First-principles data

cubic UPt2In (space group Fm-3m, No. 225) by DFT (r2SCAN) (remark: not the ground state) → volume 19.9 Å³/atom
Zr5SnN8 (space group F-43m) by DFT (r2SCAN) → energy of formation -1.46 eV/atom
Fe6Co (space group R-3m), at 4.5 GPa by DFT (r2SCAN) → net moment 2.49 μB/atom
orthorhombic C2N2Te3 (space group Pnma, No. 62), at 0.5 GPa by GW (G0W0 from r2SCAN) → calculated smallest direct gap 2.958 eV
triclinic NaIBr6 (space group P-1, No. 2) by DFT (PBEsol) (remark: doubtful) → hole mass (harmonic mean over directions) 0.472 m_e
rhombohedral LaGaO3 (space group R-3c), at 4.5 GPa by SevenNet-l3i5+D3(BJ) (machine-learned potential) → volume 11.6 Å³/atom; vs experiment: LaGaO3 (R-3c) at ambient pressure: volume = 11.91 Å³/atom (diffraction)
Ba2Fe2O5 (space group P4/mmm), spins 90° spiral by hybrid DFT (HSE06) (remark: doubtful) → calculated band gap 0.37 eV
monoclinic vanadium tetraphosphide (space group C2/c, No. 15), +1.5% biaxial strain in the (100) plane by SCAN → density of states within about 0.2 eV of the Fermi level 0.479 states/eV per atom
tetragonal Hf2FeIn (space group P4/mmm, No. 123) by hybrid DFT (HSE06) → bulk modulus 124 GPa
Ta2Ru4CoNi (space group P4/mmm), -3% uniaxial strain along [001] by mBEEF → density of states within about 0.2 eV of the Fermi level 0.910 states/eV per atom, uniaxial stress, positive in tension -5.356 GPa
orthorhombic Cu2ZnSiS2Se2 (space group Fmm2, No. 42), at 8 GPa by hybrid DFT (HSE06) → volume 18.1 Å³/atom
InAl7N2P6 (space group Pmm2), +1.2% uniaxial strain along [010] by DFT (r2SCAN) → lattice constant a 3.710 Å, lattice constant b 7.546 Å, lattice constant c 10.38 Å, density 2.957 g/cm³, mean distance to the nearest neighbour 2.177 Å, shortest distance from Al to its first shell of neighbours 1.990 Å
tetragonal VNi (space group P4/mmm, No. 123), +0.5% uniaxial strain along [001] by DFT (r2SCAN) → density of states within about 0.2 eV of the Fermi level 0.869 states/eV per atom, mean Fermi velocity 3.782 10⁵ m/s, energy relative to the unstrained cell 0.206 meV/atom, uniaxial stress, positive in tension 1.409 GPa
rhombohedral LaCuN3 (space group R-3m, No. 166) by DFT (r2SCAN) → density 6.910 g/cm³, mean distance to the nearest neighbour 2.104 Å, lattice constant a 5.494 Å, lattice constant c 6.743 Å, mean distance from the N site to its 2 nearest neighbours 1.944 Å
trigonal magnesium fluorotitanate (space group P-31c, No. 163) by PET-MAD-S 1.6 (machine-learned potential) → lowest optical phonon at the zone centre (negative if imaginary) 106.7 cm⁻¹
tetragonal InAl4AsSb4 (space group I-4, No. 82), at 1 GPa by DFT (r2SCAN) → volume 28.5 Å³/atom
hexagonal Pd2Pb (space group P6_3/mmc, No. 194) by DFT (PBEsol) → volume 17.5 Å³/atom
cubic Mn2CoIn (space group F-43m, No. 216), +2.4% biaxial strain in the (001) plane, other dimensions held by PBEsol+DMFT → largest lasting moment of a d shell in the paramagnet 3.434 μB, largest instantaneous moment of a d shell 3.618 μB
orthorhombic TcPt3O6 (space group Cmmm, No. 65), -3% biaxial strain in the (010) plane by PET-MAD-S 1.6 (machine-learned potential) (remark: doubtful: it relaxed to a cell whose proportions differ from the given one's by over 8%) → energy relative to the unstrained cell 22.33 meV/atom, mean in-plane stress, positive in tension -10.40 GPa
rhombohedral InGa2BSb4 (space group R3m, No. 160) by hybrid DFT (HSE06) → density of states within about 0.2 eV of the Fermi level 0.038 states/eV per atom
rhombohedral CaZrN2 (space group R-3m, No. 166), P2/m order with 50% unlike pairs by N12 (remark: doubtful: it includes the strain energy of another functional's geometry) → energy relative to the R-3m order -0.001 meV/atom
monoclinic Sr2BiSbO2Te3 (space group Cm, No. 8) by DFT (r2SCAN) → calculated band gap 0.82 eV
cubic CaHfPb2O6 (space group F-43m, No. 216) by hybrid DFT (HSE06) → calculated band gap 4.26 eV
layered perovskite strontium pyroniobate (space group Cmc2_1, No. 36), -2% uniaxial strain along [100] by DFT (PBEsol) → volume 13.7 Å³/atom; vs experiment: unstrained Sr2Nb2O7 (Cmc21): volume = 13.58 Å³/atom (diffraction)
Ba3NaMg4 (space group P4/mmm) by PET-MAD-S 1.6 (machine-learned potential) → bulk modulus 16 GPa
triclinic C6H2B2F2Se4 (space group P-1, No. 2) by SCAN0 → calculated smallest direct gap 4.794 eV
trigonal Zn4Hg2S5Se (space group P3m1, No. 156) by PET-OMat-S (machine-learned potential) → elastic constant C44 18.26 GPa, Poisson's ratio (Hill average) 0.330, longitudinal speed of sound in a polycrystal 4.019 km/s, transverse speed of sound in a polycrystal 2.027 km/s, elastic Debye temperature 238.4 K
tetragonal Co2WSi2 (space group I4/mmm, No. 139) by PET-OMat-S (machine-learned potential) → lowest optical phonon at the zone centre (negative if imaginary) 93.04 cm⁻¹
rock-salt indium monoarsenide, at 3 GPa by DFT (r2SCAN) → volume 22.1 Å³/atom; vs experiment: InAs (F-43m) at ambient pressure: volume = 27.79 Å³/atom (diffraction)
trigonal Au7Pt2 (space group P-31m, No. 162) by SevenNet-l3i5 (machine-learned potential) → lowest optical phonon at the zone centre (negative if imaginary) 43.45 cm⁻¹
Pb4H6Cl10Si4 (space group P-1), at 3 GPa by HSE06+D3 → density 4.245 g/cm³, mean distance to the nearest neighbour 1.919 Å, shortest distance from Pb to its first shell of neighbours 1.739 Å, longest distance from Pb to its first shell of neighbours 1.752 Å, change in volume -23.76 %
hexagonal PdPtFe6 (space group P-6m2, No. 187) by DFT (PBEsol) (remark: doubtful: it relaxed to a cell whose proportions differ from the given one's by over 8%) → calculated band gap 0.00 eV